Calculations on praseodymium sesquioxide (P$\bar{3}$m1, no. 164) with GGA-PBEsol yield a V/N of 14 Å3/atom. In the lab, Pr2O3 (P321) shows a volume of 15.40 Å³/atom (diffraction).

With r2SCAN meta-GGA, we obtain for SrMgSb (I4/mmm, no. 139) a V/N of 30 Å3/atom.

With GGA-PBEsol, we obtain for Rb$_{4}$HfS$_{4}$ (I$\bar{4}$2m, no. 121) (pressure: 1 GPa) a V/N of 39 Å3/atom.

Calculations on Ti$_{5}$Fe$_{4}$Au (P4/mmm, no. 123) with AM05 yield a V/N of 13 Å3/atom.

Calculations on KInF3 (R3) with PET-MAD-S 1.6+D3(BJ) (machine-learned potential) yield a V/N of 19 Å3/atom.

With SevenNet-0 (machine-learned potential), we obtain for Cd4HgO5 (C2/m) (+1.2% biaxial strain in the (001) plane) a V/N of 14 Å3/atom.

Calculations on MgZr$_{3}$C (Pm$\bar{3}$m, no. 221) with MS1 yield a V/N of 19 Å3/atom.

With MS0, we obtain for BaPtTeS6 (P-31c) a V/N of 27 Å3/atom.

Calculations on Ba2Al2O5 (P4/mmm) (at 5 GPa) with HSE06 hybrid DFT yield a V/N of 13 Å3/atom.

Calculations on Ti$_{2}$Cu$_{3}$Ru (Cmmm, no. 65) with GGA-PBEsol yield a V/N of 13 Å3/atom.

Calculations on C6H8B2Te4 (P-1) (at 2 GPa) with HSE06+D3 yield a V/N of 14 Å3/atom.

With r2SCAN meta-GGA, we obtain for SbP (C2/m) (at 2 GPa) a V/N of 26 Å3/atom.